Simulation summary

DFT (PBEsol) gives Ag4Cd2SiGeSe4Te4 (C2) a formation energy of -0.19 eV atom⁻¹.
SevenNet-0 (machine-learned potential) gives TiCo2 (Cmmm) a volume per atom of 12.0 Å³ per atom. As measured, TiCo2 (Fd-3m) has a volume of 12.55 Å³/atom (diffraction).
DFT (LDA) predicts that Tl4MnSnF12 (R-3m) has a highest spin moment of any atom of 2.830 μB.
DFT (PBEsol) predicts that LaCr7O12 (Im-3) has a density of 5.809 g cm⁻³, a mean nearest-neighbor separation of 1.975 Å, a unit-cell parameter a of 7.351 Å and an avg. 1NN shell distance (Cr site) of 1.949 Å.
DFT (r2SCAN) gives Cu3Se2 (R32) (+3.6% equibiaxial strain in (0001)) a volume per atom of 17.3 Å³ per atom. When unstrained Cu3Se2 (P-421m) is measured, the volume is 17.54 Å³/atom (diffraction).
hybrid DFT (HSE06) gives ordered CdS0.6Se0.4 (Immm) (+2.25% [001]/[100] shear strain) a computed band gap of 0.60 eV.
DFT (r2SCAN) predicts that TiNb3C2P2 (P3m1) has a volume per atom of 13.4 Å³ per atom.
DFT (LDA) gives Be2Zn2S3Se (P3m1) a computed band gap of 2.25 eV.
DFT (PBEsol) predicts that KNi2Te2 (I4/mmm) (remark: without LO-TO splitting) has a maximum zone-center phonon frequency (no LO-TO splitting) of 221 cm⁻¹.
vdW-DF-cx gives Sb4MnSe8 (R-3m) (constrained to the Ti4MnSe8 lattice) a density of states N(E) averaged over approximately EF ± 0.4 eV of 0.371 states/eV per atom, a spin polarisation of the electronic states near the Fermi level of 1.29 % and a highest spin moment of any atom of 2.904 μB.
hybrid DFT (HSE06) gives ZnMn2SnO6 (R3) (without spin polarization) a computed direct band gap of 1.632 eV.
DFT (PBEsol) gives Mg4S2SeTe (P3m1) (+2% equibiaxial strain in (0001)) (remark: without LO-TO splitting) a maximum zone-center phonon frequency (no LO-TO splitting) of 349 cm⁻¹.
hybrid DFT (HSE06) predicts that Ga4Al2As3Sb3 (P3m1) has a computed band gap of 0.36 eV.
GFN1-xTB (tight binding) gives NbW2S5Te (Cm) (-1% equibiaxial strain in (010)) a computed band gap of 0.00 eV.
PET-MAD-S 1.6 (machine-learned potential) gives Ag3NO3Se (R3c) (+1% strain applied along the [1-100] axis) a strain energy of 0.053 meV per atom and a tension-positive uniaxial stress of 0.146 GPa.
DFT (r2SCAN) predicts that Sr2YTaO6 (P2_1/c) (under 8 GPa) has a me* of 0.77 m0.
MEAM (force field) gives L12 FePd3 (Pm-3m) (-2.4% strain applied along the [110] axis) a volume per atom of 14.1 Å³ per atom.
PET-OMAD-S+D3(BJ) (machine-learned potential) predicts that Zn4P6N12S (I-43m) (-3% strain applied along the [111] axis) has a volume per atom of 11.5 Å³ per atom.
DFT (r2SCAN) gives PbHfSiO5 (C2/c) (+1.5% equibiaxial strain in (100)) (remark: doubtful) a strain energy of 5.472 meV per atom.
DFT (PBEsol) predicts that MnFeCd (Pnma) (on the lattice of MnFeGa) (remark: doubtful) has a density of states N(E) averaged over approximately EF ± 0.4 eV of 1.101 states/eV per atom, a spin polarisation of the electronic states near the Fermi level of -6.76 % and a highest spin moment of any atom of 2.041 μB.
DFT (PBEsol) gives GaN4 (C2/m) a B0 of 136 GPa.
r2SCAN+rVV10 gives C12H12Br2Cl2AuN2 (P-1) a volume per atom of 12.2 Å³ per atom.
WC gives O3-NaCoO2 (R-3m) a computed band gap of 0.74 eV.
DFT (PBEsol) predicts that ZrPd6Ga (Amm2) (+0.5% biaxial strain in the (001) plane) has a density of states N(E) averaged over approximately EF ± 0.4 eV of 0.494 states/eV per atom, a strain energy of 0.727 meV per atom and a ⟨σ∥⟩ (tension positive) of 1.512 GPa.